Computed values

| Formula | Space group | System | measured | Functional | Remark | Result |
|---|---|---|---|---|---|---|
| Pb1 Se3 Te2 Zn4 | Cm | - | - | DFT-HSE06 | - | volume 28 Å³/atom |
| Ba2Cd2Au4ZnAg | C222 | - | - | DFT-HSE06 | - | formation energy -0.5 eV/atom |
| Be2 S5 Zn3 | R3m | - | - | DFT-PBEsol | - | formation energy -0.9 eV/atom |
| Ga1 Ni2 Pd1 | P4/mmm | ε<sub>biax</sub> = +1.6% in the (110) plane | - | DFT-HSE06 | doubtful: it relaxed to a cell whose proportions differ from the given one's by over 8% | volume 13 Å³/atom |
| I4 K1 Na1 Tl2 | P2/m | uniaxial ε_[100] = +3%, ε<sub>⊥</sub> = 0 | - | DFT-PBEsol | - | energy relative to the unstrained cell 2.541 meV/atom; uniaxial stress, positive in tension 0.661 GPa |
| Mo2 N1 | P-31m | - | Mo2 N1 (I41/amd): volume 11.76 Å³/atom (diffraction) | DFT-PBEsol | - | volume 12 Å³/atom |
| Ag1 Ba1 Br6 | R-3m | - | - | DFT-r2SCAN | - | density of states within about 0.2 eV of the Fermi level 0.347 states/eV per atom; shear modulus (Hill average) 5.87 GPa; Young's modulus (Hill average) 16.13 GPa; elastic constant C11 25.41 GPa; elastic constant C12 12.70 GPa; elastic constant C13 20.98 GPa |
| Au1 K1 Rb1 Sb1 | P2<sub>1</sub>/m | - | - | DFT-PBEsol | - | elastic Debye temperature 127.2 K |
| Hg3 Te7 Zn4 | I-4m2 | - | - | DFT (LDA) | - | calculated band gap 0.2 eV |
| CsCoS2 | Immm | -3.6% uniaxial strain along [001] | - | TM | doubtful: the cells may be in different spin or electronic states, so their differences needn't come from the stated change | density of states within about 0.2 eV of the Fermi level 0.727 states/eV per atom; spin polarisation near the Fermi level -43.36 %; largest spin moment on one atom 0.645 μB |
| S3 Te1 Tl2 Y2 | Cm | - | - | DFT-PBEsol | - | static dielectric constant 25 |
| Mg3Zn2O5 | C2/m | +1.5% biaxial strain in the (010) plane | - | DFT-PBEsol | - | calculated band gap 2.3 eV |
| Lu3AlN | Pm-3m | - | - | PET-OMAD-S (machine-learned potential) | - | shear modulus (Hill average) 66.52 GPa; Young's modulus (Hill average) 161.8 GPa; elastic constant C11 190.4 GPa; elastic constant C12 47.29 GPa; elastic constant C44 63.36 GPa; Poisson's ratio (Hill average) 0.216 |
| Na1 O6 Pb2 Sc1 | R3 | ε<sub>biax</sub> = -0.5% in the (10-10) plane | - | DFT-r2SCAN | - | static dielectric constant 15 |
| Ag2 Ge1 Pb1 Sr1 | Imm2 | - | - | DFT-PBEsol | without LO-TO splitting | highest zone-center phonon 208 cm-1 |
| As2 Hf1 Rh2 Zr1 | R3m | - | - | DFT-PBEsol | - | formation energy -1.0 eV/atom |
| Co1 Fe1 Ni4 Ta2 | Cmmm | - | - | DFT (LDA) | - | density of states within about 0.4 eV of the Fermi level 0.946 states/eV per atom; spin polarisation near the Fermi level -31.88 %; largest spin moment on one atom 1.362 μB |
| HfSn4S10 | C2/m | - | - | r2SCAN+rVV10 | without LO-TO splitting | highest zone-center phonon 341 cm-1 |
| GaWCN | P3m1 | - | - | DFT-PBEsol | - | resistivity times mean free path, ρλ (mean over directions) 21.33 10⁻¹⁶ Ω m²; resistivity times mean free path, ρλ (in the basal plane) 20.39 10⁻¹⁶ Ω m²; resistivity times mean free path, ρλ (along c) 23.48 10⁻¹⁶ Ω m²; Poisson's ratio (Hill average) 0.358; longitudinal speed of sound in a polycrystal 5.591 km/s; transverse speed of sound in a polycrystal 2.632 km/s |
| N3 Sc1 V2 | Immm | - | - | rSCAN | - | volume 9 Å³/atom |
| zincblende CdSe | - | ε<sub>biax</sub> = +3% in the (111) plane | unstrained CdSe (P63mc): volume 28.05 Å³/atom (diffraction) | DFT-PBEsol | - | volume 29 Å³/atom |
| As4 Bi2 Ga3 In3 | P3m1 | - | - | DFT-r2SCAN | - | formation energy -0.2 eV/atom |
| Ga1 Mg3 O6 Sc1 | R3m | - | - | DFT-PBEsol | - | static dielectric constant 12 |
| Ga1 In3 S1 Se2 Te1 | Cm | - | - | r2SCAN+D3(BJ) | - | electron effective mass 0.17 m_e |